Co1 Ni5 O6 (P-3m1, no. 164), +2.4% biaxial strain in the (0001) plane by AM05 => calculated band gap E<sub>g</sub> 0.00 eV
lanthanum aluminate (LaAlO<sub>3</sub>) (Imma, no. 74), at 9 GPa by DFT-LDA => calculated band gap E<sub>g</sub> 3.70 eV; vs experiment: LaAlO3 (amorphous) at ambient pressure: band gap 5.6 eV
C7 Ge3 Si2 (Cm, no. 8), +2.4% biaxial strain in the (100) plane, other dimensions held by GFN1-xTB (tight binding) => calculated band gap E<sub>g</sub> 0.00 eV
wurtzite indium nitride (P6<sub>3</sub>mc, no. 186), -1.2% biaxial strain in the (0001) plane by HSE03 => calculated band gap E<sub>g</sub> 0.39 eV; vs experiment: unstrained InN (wurtzite, P63mc): band gap 0.69 eV (298 K)
CsSnBrI<sub>2</sub> perovskite (P4/mmm, no. 123) by GW (G0W0 from LDA) => calculated band gap E<sub>g</sub> 0.95 eV; vs experiment: CsSnBrI2 (phase not stated): optical gap 1.37 eV (Tauc plot)
Ge1 O4 Ti1 (F-43m, no. 216), at 4.5 GPa by DFT (PBEsol) => calculated band gap E<sub>g</sub> 4.61 eV
ordered Rb<sub>2</sub>K<sub>0.5</sub>Na<sub>0.5</sub>AuO (P4/mmm, no. 123) by PBEsol+D3 => calculated band gap E<sub>g</sub> 0.24 eV
MgZnW2O8 (P2), +2% biaxial strain in the (001) plane by HSE06 hybrid DFT => calculated band gap E<sub>g</sub> 4.31 eV
ordered Ge<sub>1.5</sub>Si<sub>1.5</sub>N<sub>4</sub> (Pm, no. 6), -0.75% uniaxial strain along [010] by HSE06@PBE => calculated band gap E<sub>g</sub> 4.89 eV
chalcopyrite-type zinc silicon phosphide, on the lattice of ZnGeP2 by DFT (PBE) => calculated band gap E<sub>g</sub> 1.44 eV; vs experiment: ZnSiP2 (chalcopyrite, I-42d): band gap 2.13 eV (300 K, pseudodirect, undoped)
ordered In<sub>0.5</sub>Ga<sub>0.5</sub>AlO<sub>3</sub> (R3, no. 146), +1.5% biaxial strain in the (0001) plane by HSE06@PBE => calculated band gap E<sub>g</sub> 4.68 eV
ordered Hf<sub>0.25</sub>Zr<sub>0.5</sub>Ti<sub>0.25</sub>S<sub>2</sub> (P-4m2, no. 115) by HSE06 hybrid DFT => calculated band gap E<sub>g</sub> 1.23 eV
Pb3 S1 Te2 (I4/mmm, no. 139), +1.2% uniaxial strain along [001] by HSE06@PBE => calculated band gap E<sub>g</sub> 0.42 eV
B2 Co3 Hf2 Pt3 (P4mm, no. 99), on the lattice of Hf2Rh3Pt3B2 by r2SCAN meta-GGA => calculated band gap E<sub>g</sub> 0.00 eV
Mo1 N6 Nb2 Ta2 Zr1 (P-6, no. 174) by DFT-LDA => calculated band gap E<sub>g</sub> 0.00 eV
tetragonal tungsten trioxide (P4/nmm, no. 129) by DFT (PBEsol) => calculated band gap E<sub>g</sub> 0.51 eV; vs experiment: WO3 (phase not stated): band gap 2.7 eV (indirect, approximate)
rock-salt AgCl (Fm-3m) by HSE06@PBE => calculated band gap E<sub>g</sub> 2.34 eV; vs experiment: band gap 3.0 eV
ordered Cd<sub>0.5</sub>Hg<sub>0.5</sub>S (P-4m2, no. 115) by HSE06 hybrid DFT => calculated band gap E<sub>g</sub> 1.28 eV
Hf1 O4 Sn1 (Cmmm, no. 65), +3% shear strain between [010] and [001] by DFT-LDA => calculated band gap E<sub>g</sub> 2.22 eV
natroxalate (CNaO₂), -1% [010] uniaxial strain by HSE06@PBE => calculated band gap E<sub>g</sub> 5.28 eV
Ga1 N2 Y1 (P3m1, no. 156), at 3 GPa by GW (G0W0 from PBEsol) => calculated band gap E<sub>g</sub> 1.62 eV
MoTaAs3 (C2/m) by PW91 => calculated band gap E<sub>g</sub> 0.00 eV
As1 In3 P2 (P3m1, no. 156), +2% biaxial strain in the (0001) plane by PBE0 => calculated band gap E<sub>g</sub> 1.77 eV
Se1 Te1 W1, atomically thin sheet, on the lattice of WTeS by HSE06 hybrid DFT => calculated band gap E<sub>g</sub> 1.80 eV
Ge1 In2 O7 Si1 (Cm, no. 8) by DFT-LDA => calculated band gap E<sub>g</sub> 2.12 eV
Cd3 S1 Se2 (Cm, no. 8) by PW91 => calculated band gap E<sub>g</sub> 0.55 eV
ordered In<sub>0.5</sub>Ga<sub>0.5</sub>S<sub>0.5</sub>Se<sub>0.5</sub> (P-6m2, no. 187), at 6 GPa by r²SCAN0 => calculated band gap E<sub>g</sub> 2.31 eV
ordered Ge<sub>0.2</sub>Si<sub>0.8</sub>C (Cm, no. 8), +3% uniaxial strain along [010] by DFT-LDA => calculated band gap E<sub>g</sub> 1.18 eV
O9 Pb3 Sn1 Zr2 (Pm, no. 6) by HSE06 hybrid DFT => calculated band gap E<sub>g</sub> 3.92 eV
barium titanate (BaTiO<sub>3</sub>) (Amm2, no. 38) by GW (G0W0 from LDA) => calculated band gap E<sub>g</sub> 4.10 eV; vs experiment: BaTiO3 (P4mm): band gap 3.1 eV (undoped, approximate)
Au1 Cu1 O2 (R-3m, no. 166), on the lattice of CuScO2 by DFT (PBE) => calculated band gap E<sub>g</sub> 0.00 eV
S4 Sn1 Zr1 (P-3m1, no. 164) by GW (G0W0 from PBE) => calculated band gap E<sub>g</sub> 1.72 eV